Computed values

We ran DFT-PBEsol on a (010)-oriented ordered Hf0.5Ti0.5O2 surface (space group P21212, no. 18) (5.1 Å film) and found that its computed minimum direct energy gap is 3.005 eV. We ran HSE06@PBE on the (010) surface of InGa5P6 (space group Cm) (17.5 Å film) and found that its computed minimum direct energy gap is 2.169 eV. We ran rev-vdW-DF2 on a two-dimensional crystal of ordered InSe0.5S0.5 (space group Pm, no. 6) (1 layer) and found that its computed minimum direct energy gap is 1.715 eV. We ran HSE06@PBE on the (100) surface of rutile GeO2 (space group P42/mnm) (6.6 Å film) and found that its computed minimum direct energy gap is 4.331 eV. In the lab, bulk GeO2 (rutile, P42/mnm) shows a band gap of 4.68 eV (10 K, optical absorption). When the (11-20) surface of Ge2TeSe (space group R3m) (6.1 Å film) is calculated with DFT-PBE, the computed minimum direct energy gap is 0.758 eV. We ran HSE06@PBE on a (010)-oriented SiO2 surface (space group Cc, no. 9) (13.2 Å film) and found that its computed minimum direct energy gap is 3.489 eV. Experiment gives bulk SiO2 (P42/mnm) an optical gap of 8.75 eV (single crystal, 290 K, optical absorption threshold). We ran HSE06@PBE on the (0001) surface of beta-Ge3N4 (space group P63/m) (7.7 Å film) and found that its computed minimum direct energy gap is 2.052 eV. When the (11-20) surface of CdHgTe2 (space group P3m1) (6.9 Å film) is calculated with DFT (LDA), the computed minimum direct energy gap is 1.357 eV. We ran DFT-HSE06 on a (11-20)-oriented In3GaN3As surface (space group P3m1, no. 156) (3.6 Å film) and found that its computed minimum direct energy gap is 2.291 eV. When GeSb2STe3 (space group R3m, no. 160) is calculated with DFT-HSE06 (remark: doubtful: the step to a band edge, which was taken from another method's bands, may not hold here), the computed minimum direct energy gap is 0.198 eV. When BiInI2Br4 (space group P1, no. 1) is calculated with DFT-r2SCAN, the computed minimum direct energy gap is 2.415 eV. When a (001)-oriented ordered Hf0.25Zr0.75O2 surface (space group Immm, no. 71) (10.4 Å film) is calculated with DFT-PBE, the computed minimum direct energy gap is 2.775 eV. We ran HSE06@PBE on a two-dimensional crystal of ordered Hf0.5Zr0.5SSe (space group C2/m, no. 12) (2 layers) and found that its computed minimum direct energy gap is 1.302 eV. We ran DFT-r2SCAN on InGaS3 (indium gallium sulfide) (space group R3c, no. 161) and found that its computed minimum direct energy gap is 0.991 eV. Experimentally, InGaS3 (P61) has a band gap of 2.73 eV (imaging spectroscopic ellipsometry). We ran HSE06@PBE on a (0001) film of Al2O3 (about 13 Å thick) and found that its computed minimum direct energy gap is 6.582 eV. When HfZrO4 (space group Pmmn) is calculated with DFT-PBE, the computed minimum direct energy gap is 4.298 eV.